rev-vdW-DF2 gives ReSeTe [R3m, rhombohedral] a calculated energy band gap of 0.00 eV.
DFT-r2SCAN gives a sheet of WS2 (+3% biaxial strain in its plane) a calculated energy band gap of 1.15 eV.
DFT-PBE predicts that NbTa₃O₁₀ [Amm2, orthorhombic] (+1% uniaxial strain along [100]) has a calculated energy band gap of 2.68 eV.
rev-vdW-DF2 predicts that Li₄Cl₃Br [R-3m, rhombohedral] (at 2 GPa) has a calculated energy band gap of 5.25 eV.
optB88-vdW gives hafnium titanate [C2, monoclinic] a calculated energy band gap of 2.47 eV. Experimentally, HfTiO4 (orthorhombic, Pbcn) has an optical gap of 3.42 eV (film, annealed, indirect allowed transition, XPS Hf:Ti 0.38:0.62, optical absorption).
GW (G0W0@PBE) gives aluminium trifluoride [Pm-3m, cubic] a calculated energy band gap of 12.12 eV. As measured, AlF3 (R-3c) has a band gap of 11.0 eV (approximate value).
HSE06@PBE predicts that SnHf3O8 [P3m1] (-3% biaxial strain in the (10-10) plane) has a calculated energy band gap of 5.53 eV.
DFT-r2SCAN gives MoWTi₂Si₄ [Pmm2, orthorhombic] a calculated energy band gap of 0.00 eV.
DFT-PBE gives SnGe2Te3 [Immm] a calculated energy band gap of 0.19 eV.
LAK gives TiZrNbN₃ [P3m1, trigonal] a calculated energy band gap of 0.00 eV.
DFT (LDA) predicts that tetragonal barium metatitanate has a calculated energy band gap of 1.79 eV. In the lab, it shows a band gap of 3.3 eV (tetragonal).
rev-vdW-DF2 predicts that TiPdGe [P4/nmm] (on the lattice of MoPdGe) has a calculated energy band gap of 0.00 eV.
HSE06@PBE predicts that Al₅InP₆ [Cm, monoclinic] has a calculated energy band gap of 2.45 eV.
DFT-r2SCAN gives beta-Ge3N4 [P63/m] (-3.6% biaxial strain in the (0001) plane) a calculated energy band gap of 3.09 eV.
DFT-r2SCAN gives AlTi2VO8 [I-4] (on the lattice of AlHf2VO8) a calculated energy band gap of 1.64 eV.
DFT-PBE predicts that W₂Ti₂C₃N [Fmm2, orthorhombic] has a calculated energy band gap of 0.00 eV.
DFT-PBE gives NbWSi₄ [Cmmm, orthorhombic] a calculated energy band gap of 0.00 eV.
DFT-r2SCAN predicts that δ-niobium(III) nitride (at 8 GPa) has a calculated energy band gap of 0.00 eV. Measurements on NbN (Fm-3m) at ambient pressure find a band gap of 0 eV (a metal, no gap).
HSE06@PBE gives B1 gallium mononitride a calculated energy band gap of 1.42 eV. In the lab, GaN (hexagonal, P63mc) shows a band gap of 3.44 eV (298 K).
DFT (LDA) predicts that SrCuOS [Pmmm] has a calculated energy band gap of 0.00 eV.
PBE0@PBE predicts that SnLiKN₂ [P-4m2, tetragonal] has a calculated energy band gap of 2.00 eV.
DFT-PBEsol gives Si8C7Ge [Pm] (+1% biaxial strain in the (001) plane) a calculated energy band gap of 0.00 eV.
revPBE gives hafnium(IV) silicate [Cmmm, orthorhombic] (at 6 GPa) a calculated energy band gap of 1.96 eV. In experiments on HfSiO4 (amorphous) at ambient pressure, the band gap is 6.0 eV.
PBE0@PBE gives a two-dimensional crystal of bismuth(III) oxyiodide a calculated energy band gap of 3.21 eV.